Calculated properties

Calculations on Ga1 Hf2 Sb3 (space group P$\bar{4}$m2) with HISS yield a volume of 21.8 Å³ per atom.
Calculations on scheelite-type BaMoO$_{4}$ with PET-OMat-S (machine-learned potential) yield a volume of 17.4 Å³ per atom. As measured, it has a volume of 16.67 Å³/atom (298 K, diffraction).
Calculations on SrAg2Cu (space group R3m) with vdW-DF-cx yield a volume of 22.9 Å³ per atom.
Calculations on CuScO2 (space group Pna21) with PBEsol (remark: without LO-TO splitting) yield a highest zone-center phonon of 622 cm⁻¹.
With GW (G0W0@PBEsol), we obtain for H2 Hf1 S1 Se1 (space group C2/m) a calculated band gap of 1.73 eV.
With PBEsol, we obtain for Al4 As4 B1 Sb1 (space group I$\bar{4}$m2) (shear strain of +1.5% between the [100] and [001] directions) a lowest optical phonon at the zone centre (negative if imaginary) of 52.61 cm⁻¹.
With r2SCAN, we obtain for Nb2 O6 Pb1 (space group C2/m) (-3% equibiaxial strain in (001)) a lowest optical phonon at the zone centre (negative if imaginary) of 56.01 cm⁻¹.
Calculations on MgSnO3 (space group P21/m) (+1.5% biaxial strain in the (001) plane) with r2SCAN+D3(BJ) yield a longest distance from O to its first shell of neighbours of 2.218 Å and a strain normal to the (001) plane of -1.116 %.
With HSE06, we obtain for Co3 Rh1 (space group Pm$\bar{3}$m) (lattice fixed to that of Ir$_{3}$Rh) (remark: doubtful: the run may have ended in a false, metastable or unconverged electronic or spin state) a density of states within about 0.2 eV of the Fermi level of 0.451 states/eV per atom, a spin polarisation near the Fermi level of -65.69 % and a largest spin moment on one atom of 2.305 μB.
Calculations on CsCl-type LaIn with PET-OMAD-S (machine-learned potential) yield an elastic constant C11 of 37.70 GPa, an elastic constant C12 of 56.82 GPa, an elastic constant C44 of 28.60 GPa and a highest zone-centre vibration of the computed cell of 101.1 cm⁻¹.
Calculations on AgAl7 (space group P4/mmm) with r2SCAN-L yield a volume of 16.1 Å³ per atom.
Calculations on Hf1 In3 Mg1 Zr1 (space group I4/mmm) with OFR2 yield a volume of 21.4 Å³ per atom.
With PBEsol, we obtain for Ba1 O6 V2 (space group C2/m) a mean distance from the Ba site to its 6 nearest neighbours of 2.609 Å.
Calculations on O4 Ru1 (space group C2/c) with rVV10 yield a volume of 14.9 Å³ per atom.
Calculations on RuIrAu2 (space group I-4m2) with OFR2 yield a volume of 15.3 Å³ per atom.
Calculations on InGaNAs (space group Pmc21) with PET-OMat-S (machine-learned potential) yield a bulk modulus of 82 GPa.
With HSE06+BSE, we obtain for I1 Li6 O5 Sb1 (space group F$\bar{4}$3m) a binding energy of the lowest direct exciton of 0.665 eV, an energy of the lowest bright exciton of 3.190 eV and a refractive index at 589 nm with excitons of 2.003.
With LDA, we obtain for ordered Zn$_{0.25}$Cd$_{0.75}$S$_{0.25}$Se$_{0.5}$Te$_{0.25}$ (space group Cm) a calculated band gap of 0.20 eV.
Calculations on MgZr2Ga (space group P4/mmm) with SG4 yield a formation energy of -0.28 eV per atom.
Calculations on Fe1 Hf1 In1 Ir1 (space group F$\bar{4}$3m) (+1.2% equibiaxial strain in (110)) with PET-MAD-S 1.6 (machine-learned potential) yield a lowest optical phonon at the zone centre (negative if imaginary) of 154.3 cm⁻¹.
With HSE06, we obtain for ordered Mg$_{0.8}$Zn$_{0.2}$O (space group C2/m) a calculated band gap of 5.40 eV.
With r2SCAN, we obtain for Al1 Co2 Fe1 (space group Fm$\bar{3}$m) (-0.75% uniaxial strain parallel to [111]) a volume of 11.3 Å³ per atom.
Calculations on Al2 Ga1 Zr1 (space group I4/mmm) (at 10 GPa) with r2SCAN yield a volume of 16.2 Å³ per atom.
With PET-OMAD-S (machine-learned potential), we obtain for ordered CdBeS$_{1.5}$Se$_{0.5}$ (space group Amm2) an elastic Debye temperature of 321.7 K.